According to PET-OMAD-S (machine-learned potential), HfNbN₂ (P4/mmm) has a volume of 10.9 Å³/atom.

According to rVV10, IrO₂ (Pa3̄) has an electronic density of states near the Fermi level (within about 0.4 eV) of 0.657 states/eV per atom.

At the PBEsol level, ZrPdSi₂ (Pmn2₁) (+2% uniaxial strain along [001], other dimensions held) shows a mean nearest-neighbor separation of 2.563 Å, a shortest Si–X distance (X in the first shell) of 2.492 Å and a distance from silicon to the furthest atom in its first coordination sphere of 2.945 Å.

At the HSE06@PBE level, wurtzite GaN (P63mc) (+1.2% biaxial strain in the (11-20) plane) shows a calculated lowest direct bandgap of 2.978 eV. In experiments on unstrained GaN (wurtzite, P63mc), the band gap is 3.4 eV (optical).

At the WC level, an atomically thin sheet of WSeTe (-2% biaxial strain in its plane) shows an average electron effective mass of 0.49 m₀.

At the optB88-vdW level, RuSi2 (Fm-3m) shows a lowest ω_opt(Γ) (< 0 if imaginary) of 234.6 1/cm.

At the GFN1-xTB (tight binding) level, Ga5P4Sb (I-4m2) shows a volume of 23.7 Å³/atom.

At the PBE+U level, Be3Gd2Zn3Sb3 (P-62m) shows a unit-cell parameter a of 7.981 Å and a length of lattice vector c of 3.976 Å.

According to MACE-MPA-0 (machine-learned potential), CdSnSi₂O₇ (C2) has a shear modulus (VRH average) of 60.35 GPa and a Hill Young's modulus E_H of 159.1 GPa.

At the PBE+U level, Na7Co3V2O12 (C2) shows a volume of 11.0 Å³/atom.

According to PBE, K2WCl6 (Fm-3m) (+1% biaxial strain in the (001) plane) has an electronic density of states near the Fermi level (within about 0.2 eV) of 1.253 states/eV per atom, a strain-induced change in total energy of 0.230 meV atom⁻¹ and a mean in-plane stress (negative in compression) of 0.171 GPa.

According to LDA, Cr₃Fe₃Ni₂C₂ (P4̄m2) (+1.6% uniaxial strain along [110]) has an electronic density of states near the Fermi level (within about 0.2 eV) of 1.290 states/eV per atom, a spin polarization ratio near the Fermi energy of -17.73 % and a maximum local spin moment of 1.509 μ_B.

At the HSE06 level, Cd₃MnAs₂I₂ (P3m1) shows a maximum local spin moment of 4.459 μ_B.

At the rigid-ion Morse (force field) level, Ba₃ZrTi₂O₉ (P4mm) (-1% biaxial strain in the (001) plane) (remark: doubtful) shows a strain-induced change in total energy of 2.577 meV atom⁻¹ and a mean in-plane stress (negative in compression) of -3.123 GPa.

At the PBE level, ordered GeS₀.₅Te₀.₅ (Pm) (+0.8% biaxial strain in the (100) plane) shows a volume of 26.5 Å³/atom.

At the PBE level, WTeO6 (P21/c) shows a volume of 12.9 Å³/atom.

At the RPBE level, cubic SrVO3 (Pm-3m) shows a net magnetic moment μ of 0.08 μB per atom.

At the PBEsol level, double perovskite Ba₂CoWO₆ shows a unit-cell parameter a of 8.021 Å, a ρ of 7.895 g/cm^3, a mean nearest-neighbor separation of 2.131 Å, a shortest Ba–X distance (X in the first shell) of 2.837 Å and a distance from barium to the furthest atom in its first coordination sphere of 2.837 Å. In experiments on Ba2CoWO6 (Fm-3m), a = 8.103 Å (diffraction).

At the PBE level, Ru2Ni3Zn (P4/mmm) shows a calculated band-gap energy of 0.00 eV.

At the PBEsol level, TiRu₂Al (P4/mmm) (+3% uniaxial strain along [001]) shows a volume of 13.9 Å³/atom.

At the r2SCAN level, PbSi3CGe3 (R3m) shows a unit-cell parameter a of 7.621 Å, a length of lattice vector c of 9.570 Å, a ρ of 5.395 g/cm^3, a mean nearest-neighbor separation of 2.200 Å, a shortest Si–X distance (X in the first shell) of 2.013 Å and a distance from silicon to the furthest atom in its first coordination sphere of 2.013 Å.

At the HSE06@PBE level, MgZnSn₂O₆ (R3) (+2% biaxial strain in the (11-20) plane) shows a calculated lowest direct bandgap of 3.444 eV.

According to r2SCAN+SOC, half-Heusler YPtSb (+1% biaxial strain in the (001) plane) has a strain-induced change in total energy of 2.811 meV atom⁻¹ and a mean in-plane stress (negative in compression) of 1.870 GPa.

At the PET-OMat-S (machine-learned potential) level, ordered AlP₀.₅As₀.₅ (R3m) (+1% biaxial strain in the (0001) plane) shows a volume of 22.5 Å³/atom.